We ran DFT (r2SCAN) on LaAu3GaAl (P2/m, monoclinic) and found that its theoretical VBM–CBM gap is 0.0 eV.

We ran HSE06@PBE on LaY3O6 (R3, rhombohedral) (+1.2% (0001) biaxial strain) and found that its theoretical VBM–CBM gap is 5.8 eV.

We ran DFT (PBE) on Co4InGe (P-6m2, hexagonal) and found that its D_calc is 9.045 g/cm3, its avg. NN distance r_NN is 2.428 Å, its unit-cell parameter a is 4.211 Å, its c-axis length is 5.059 Å and its d_avg (Co site to first-shell neighbours) is 2.602 Å.

When Au5CuSn6 (P-3m1, trigonal) is calculated with SevenNet-0 (machine-learned potential), the formation energy per atom is -0.2 eV/atom.

We ran rigid-ion Morse (force field) on fluorite-type GeO2 and found that its atomic volume is 9 Å³ per atom. As measured, GeO2 (P42/mnm) has a volume of 9.21 Å³/atom (diffraction).

We ran SevenNet-0+D3(BJ) (machine-learned potential) on Cu2CdSnO4 (C2/m, monoclinic) (-2.4% (100) biaxial strain) and found that its strain energy is 7.900 meV per atom and its average in-plane normal stress (+ tensile, − compressive) is -3.828 GPa.

When rock-salt PbTe (Fm-3m) (+1.5% uniaxial strain along [001], other dimensions held) is calculated with DFT (PBE), the frequency of the lowest Γ-point optical mode (negative values denote imaginary frequencies) is -25.33 cm-1.

When YGa5N6 (P2/m, monoclinic) is calculated with PET-OMAD-S (machine-learned potential) (remark: without LO-TO splitting), the maximum zone-center phonon frequency (no LO-TO splitting) is 663 cm-1.

We ran hybrid DFT (HSE06) on LN-type ZnSnO3 and found that its theoretical VBM–CBM gap is 3.0 eV. In experiments on it, the band gap is 3.4 eV.

We ran rVV10 on YScAl2N4 (R-3m, rhombohedral) and found that its directionally averaged hole effective mass (harmonic mean) is 0.465 m₀.

When 2H-WSSe (+2% (0001) biaxial strain) is calculated with GFN1-xTB (tight binding), the CBM effective mass is 0.60 m₀.

When PbSrNb2O6 (I-42m, tetragonal) is calculated with DFT (PBE) (remark: without LO-TO splitting), the maximum zone-center phonon frequency (no LO-TO splitting) is 695 cm-1.

We ran DFT (PBEsol) on SnGe (R3m) (+0.8% biaxial strain in the (0001) plane) and found that its electronic density of states near the Fermi level (within about 0.2 eV) is 0.119 states/eV per atom, its strain energy is 0.992 meV per atom and its average in-plane normal stress (+ tensile, − compressive) is 0.805 GPa.

We ran PBEsol0 on cubic CdSe (F-43m, cubic) (-1% (001) biaxial strain) and found that its theoretical direct gap E_g,dir is 1.837 eV. As measured, unstrained CdSe (zincblende, F-43m) has a band gap of 1.7 eV (300 K).

When AgLiS (Cmcm, orthorhombic) (-1% (010) biaxial strain) is calculated with HSE06@PBE, the theoretical direct gap E_g,dir is 2.540 eV.

When a 2D sheet of MoSSe is calculated with HSEsol (remark: doubtful), the CBM depth below vacuum is 3.8 eV.

When PtPdF8 (C2, monoclinic) (-1% [100] uniaxial strain) is calculated with DFT (PBE), the unit-cell parameter a is 9.395 Å, the unit-cell parameter b is 6.052 Å, the c-axis length is 6.699 Å, the D_calc is 5.529 g/cm3, the avg. NN distance r_NN is 1.928 Å and the distance from platinum to the closest atom in its first coordination shell is 1.891 Å.

When Ba4MgZnAs4 (I222, orthorhombic) is calculated with DFT (PBE) (remark: doubtful), the directionally averaged hole effective mass (harmonic mean) is 0.366 m₀.

We ran PET-OMat-S (machine-learned potential) on Zr2TaCo2Si3 (Cmc21) (remark: without LO-TO splitting) and found that its maximum zone-center phonon frequency (no LO-TO splitting) is 429 cm-1.

When InBAsSb (Pmm2) (+1% biaxial strain in the (001) plane, other dimensions held) is calculated with DFT (PBEsol), the electronic density of states near the Fermi level (within about 0.2 eV) is 0.411 states/eV per atom, the mean Fermi velocity ⟨v_F⟩ is 6.582 10⁵ m/s, the strain energy is 1.636 meV per atom and the average in-plane normal stress (+ tensile, − compressive) is 1.420 GPa.

When Li4InVO6 (Cm, monoclinic) is calculated with DFT (PBEsol) (remark: doubtful), the CBM effective mass is 4.27 m₀.

When ZrO2 (Pca21) is calculated with PET-OMat-S (machine-learned potential), the atomic volume is 12 Å³ per atom. Experimentally, it has a volume of 11.28 Å³/atom (diffraction).

When TaVS5 (Pm, monoclinic) is calculated with DFT (LDA), the formation energy per atom is -0.7 eV/atom.

We ran MACE-MPA-0 (machine-learned potential) on In2AlAs3 (I-4m2, tetragonal) (-2% [110] uniaxial strain) and found that its strain energy is 1.254 meV per atom and its uniaxial stress (+ tensile, − compressive) is -0.692 GPa.